When cadmium incorporated on the niobium sublattice (CdNb) (site 2 of 2) in monoclinic Nb6C5 [C2/m] (1 in 18) is calculated with r2SCAN meta-GGA, the energy of substitution is 4.4 eV.
When the (110) surface of Ga2GeBi [I-42d] (4.2 Å film) is calculated with r2SCAN meta-GGA, the calculated bandgap is 0.0 eV.
When tetragonal O6 Pb2 Sn1 Ti1 [P4/mmm] is calculated with HSE06 hybrid DFT, the volume is 13 Å³/atom.
When the B1 gallium mononitride (1 1 0) surface (13.4 Å film) is calculated with EV93, the ionization potential (IP) is 4.1 eV. As measured, GaN (P63mc) has an ionisation energy of 7.5 eV (p-type; sum of electron affinity and band gap).
We ran DFT-LDA on hexagonal As1 K1 Rb2 [P63/mmc] (remark: doubtful: it includes the strain energy of another functional's geometry) and found that its heat of formation is -0.3 eV atom⁻¹.
We ran PET-OMat-S (machine-learned potential) on sodium incorporated on the aluminum sublattice (NaAl) in chalcopyrite copper aluminium ditelluride (1 in 8) and found that its energy of substitution is 0.6 eV.
We ran GGA-PBEsol on manganese incorporated on the cobalt sublattice (MnCo) (site 2 of 2) in tetragonal Co4 Ni1 Pt5 [P4/mmm] (25% Mn) and found that its near-Fermi-level density of states (DOS, window half-width ≈ 0.4 eV) is 1.194 states/eV per atom, its electron spin polarization in an energy window around EF is -37.31 %, its total spin magnetic moment of the cell is 11.83 Bohr magnetons and its highest spin magnetic moment among all atomic sites is 3.565 Bohr magnetons.
When the neutral oxygen vacancy (Vac_O) (4-fold site) in trigonal Ba1 Li2 Mn1 O8 V2 [P-3] (42-atom cell) is calculated with GGA-PBEsol, the total spin magnetic moment of the cell is 15 Bohr magnetons and the highest spin magnetic moment among all atomic sites is 4.043 Bohr magnetons.
When the rhombohedral Al2 As1 In3 N4 (11-20) surface [R3m] (5.3 Å film) is calculated with GGA-PBEsol, the γ_surf is 1.1 J m-2.
We ran HSE06 hybrid DFT on a neutral germanium self-interstitial (Ge_i) in tetragonal Ge11 Si1 [P-4m2] (24-atom cell) and found that its calculated E_LUMO − E_HOMO is 0.000 eV.
When triclinic ordered RhAl0.625Ga0.375 [P1] is calculated with r2SCAN meta-GGA, the volume is 14 Å³/atom.
When orthorhombic lanthanum orthoniobate (LaNbO4) [Cmc21] is calculated with r2SCAN meta-GGA, the calculated bandgap is 3.4 eV. In experiments on LaNbO4 (monoclinic fergusonite, C2/c), the band gap is 4.35 eV (powder, UV-vis diffuse reflectance).
When the Mo2GaC MAX phase (10-10) surface [P63/mmc] (13.1 Å film) is calculated with HISS, the work function is 4.0 eV.
When the (001) surface of Ge5Si [P21/m] (9.7 Å film, hydrogen-capped) is calculated with HSE06 hybrid DFT, the calculated bandgap is 1.3 eV.
When monoclinic Bi1 Ir1 Se1 [P21/c] is calculated with PET-MAD-S 1.6 (machine-learned potential), the bulk modulus is 121 GPa.
When tetragonal Ba2 Zn1 [I4/mmm] is calculated with DFT-LDA, the near-Fermi-level density of states (DOS, window half-width ≈ 0.2 eV) is 0.883 states/eV per atom and the mean Fermi velocity ⟨vF⟩ is 4.618 10⁵ m/s.
When monoclinic Ga2 Li2 S1 Se3 [C2] is calculated with HSE06 hybrid DFT, the calculated bandgap is 3.4 eV.
When the monoclinic As5 P1 Sc6 (0 1 0) surface [C2/m] (17.1 Å film) is calculated with r²SCAN+D3(BJ), the calculated bandgap is 0.0 eV.
We ran HSE06 hybrid DFT on the orthorhombic Cr1 In2 O8 Te1 (0 1 0) surface [Cmmm] (3.4 Å film) and found that its highest spin magnetic moment among all atomic sites is 1.913 Bohr magnetons.
We ran GGA-PBEsol on MnFe7Pd6Ni2 [C2] and found that its ρ is 9.809 g/cm³, its mean distance to the closest neighbouring atom is 2.587 angstrom, its unit-cell edge length a is 5.254 angstrom, its length of lattice vector b is 14.74 angstrom, its unit-cell edge length c is 5.254 angstrom and its conventional unit cell angle β is 90.11 degrees.
When tetragonal B8 Mg23 N24 Sc1 [I4/mmm] is calculated with GGA-PBEsol, the calculated largest energy gap near the Fermi level is 0.239 eV and the calculated E_LUMO − E_HOMO is 0.000 eV.
We ran GGA-PBEsol on Föppl-structure dilithium peroxide and found that its electron effective mass m* is 0.90 m_0.
We ran GGA-PBEsol on a neutral Li interstitial in NaLiY2F8 [Cmcm] (24-atom cell, from the pure elements) (remark: doubtful: two programs disagree under PBEsol) and found that its ΔEf is 1.3 eV.
We ran GGA-PBEsol on aluminum incorporated on the indium sublattice (AlIn) (site 2 of 2) in tetragonal Ag1 Au15 In4 [P4/mmm] (1 in 8) and found that its unit-cell edge length a is 4.149 angstrom, its unit-cell edge length c is 20.41 angstrom, its average distance from the dopant site to its 12 nearest neighbors is 2.873 angstrom and its ΔV/V (per-atom volumes) is -0.776 %.